Ba₂FeTaO₆ (P4/mmm, No. 123), neutral vacant O site (next to 2 Ta), periodic cell with 30 atoms by GGA-PBE (remark: not the ground state) -> DOS near E_F (about ±0.4 eV) 0.222 states/eV per atom, electron spin polarization in an energy window around E_F -67.78 %, M_tot per cell 11 Bohr magnetons, maximum local spin moment 3.536 Bohr magnetons
3R-NbS2 (R3m), sheet, 4 layers by PBE+D3(BJ) -> DOS near E_F (about ±0.2 eV) 0.849 states/eV per atom
InAlAsSb (R3m, No. 160), neutral Sb on the Al site, 28-site supercell, all Δμ = 0 relative to the elemental phases by r²SCAN (remark: doubtful: it includes the strain energy of another functional's geometry) -> E_form 0.8 eV
Sn3PbS2Se2, sheet by GGA-PBEsol (remark: doubtful) -> electron affinity χ 3.4 eV
Hf₂Nb₄B₄C (C2, No. 5) by PET-OMat-S (machine-learned potential) -> V/N 14 Å³/atom
SrPbNb₂O₆ (Fm3̄m, No. 225) by r²SCAN+rVV10 -> V/N 13 Å³/atom
HfZrGe2O8 (I-4), Ga substituting for Ge (site 2 of 2), 12.5% Ga by PBE0 -> calculated highest occupied to lowest unoccupied eigenvalue gap 0.000 eV, M_tot per cell 1 Bohr magnetons, maximum local spin moment 0.127 Bohr magnetons
ordered Mg₀.₅Cd₀.₅Te (R3m, No. 160), neutral vacant Te site (next to 3 Cd and 1 Mg), 28-site supercell, all Δμ = 0 relative to the elemental phases by SevenNet-l3i5 (machine-learned potential) -> E_form 2.5 eV
wurtzite HgSe by GGA-PBEsol -> V/N 29 Å³/atom [expt.: HgSe (F-43m): volume 28.07 Å³/atom (diffraction)]
SrNiO₂ (Cmcm, No. 63), Fe-for-Ni substitution, 12.5% Fe-doped by HSE -> M_tot per cell 4 Bohr magnetons, maximum local spin moment 3.192 Bohr magnetons
orthorhombic Ag₃Sn(100) surface, 7.2-Å-thick slab by vdW-DF-C09 (remark: doubtful: the k-mesh, or the interpolation on it, may be too coarse) -> DOS near E_F (about ±0.2 eV) 0.293 states/eV per atom
NiPt(112̄0) surface (P6̄m2, No. 187), 9.5-Å-thick slab by GGA-PBE -> DOS near E_F (about ±0.2 eV) 1.588 states/eV per atom, electron spin polarization in an energy window around E_F -64.23 %, maximum local spin moment 0.868 Bohr magnetons
CuAu-ordered GaP₀.₅As₀.₅ by GGA-PBEsol -> lattice constant a 3.921 Å, cell length c 5.550 Å
TaTiC₂(110) surface (P4/mmm, No. 123), 8.8-Å-thick slab by PET-OMAD-S (machine-learned potential) -> specific surface energy 1.8 J/m2
MoFe₂B₄ (Immm, No. 71) by GGA-PBEsol -> V/N 8 Å³/atom [expt.: volume 8.47 Å³/atom (diffraction)]
Co₆Pd (C2/m, No. 12) by GGA-PBE -> calculated electronic band gap 0.0 eV
B₂NP(112̄0) surface (P3m1, No. 156), 4.3-Å-thick slab by GGA-PBEsol -> specific surface energy 0.7 J/m2
RbBr(110) surface (Pm3̄m, No. 221), 11.2-Å-thick slab by LDA -> calculated smallest direct gap 3.689 eV [expt.: bulk RbBr (Fm-3m): band gap 7.2 eV]
orthorhombic GeS, sheet, 1L by LDA -> electron affinity χ 3.6 eV [expt.: GeS (Pnma): electron affinity 4.11 eV (photoemission ionisation energy minus band gap)]
Mg₃Zn₂CdTe₆ (Cm, No. 8) by GLLB-SC -> average electron effective mass 0.14 m0
Hf2SiGeO8 (P-1) by GGA-PBEsol -> heat of formation -2.8 eV atom⁻¹
GaAl3O6 (R3), Si substituting for Al (site 1 of 3), 1 in 12 by GGA-PBEsol -> lattice constant a 4.848 Å, cell length c 13.14 Å, doped-site bond distance d_avg, averaged over the 6 nearest neighbours 1.814 Å, per-atom volume change ΔV/V_0 0.807 %
Ag2LuB6 (Cmmm) by GGA-PBEsol -> heat of formation 0.1 eV atom⁻¹
SrCa₃As₂H₂ (Fmmm, No. 69) by MACE-MPA-0 (machine-learned potential) -> heat of formation -0.9 eV atom⁻¹
Pb₃Cd₃SeS₂Te₃ (Cm, No. 8) by GGA-PBE -> V/N 28 Å³/atom
InGaZnO₄ (R3m, No. 160), Sn-for-Ga substitution, 1 of 4 replaced by GGA-PBEsol -> substitution energy 1.9 eV
zinc-blende BP (F-43m) by GGA-PBEsol -> V/N 12 Å³/atom [expt.: volume 11.77 Å³/atom (diffraction)]
Sn2Ge2Se3S, sheet by r²SCAN+rVV10 (remark: doubtful) -> electron affinity χ 3.8 eV
In₂Bi(112̄0) surface (P6₃/mmc, No. 194), 5.4-Å-thick slab by GGA-PBEsol -> DOS near E_F (about ±0.2 eV) 0.396 states/eV per atom
β-TiBr₃ (P6₃/mcm, No. 193), Sn-for-Ti substitution, 1 of 6 replaced by PBE+D3(BJ) -> lattice constant a 6.617 Å, cell length c 6.302 Å, doped-site bond distance d_avg, averaged over the 6 nearest neighbours 2.902 Å, per-atom volume change ΔV/V_0 9.077 %
ordered Si₁.₅Ge₀.₅C (Pm, No. 6) by PET-OMat-S (machine-learned potential) -> V/N 14 Å³/atom
YOI (P4/nmm) by r²SCAN+D3(BJ) -> calculated electronic band gap 3.9 eV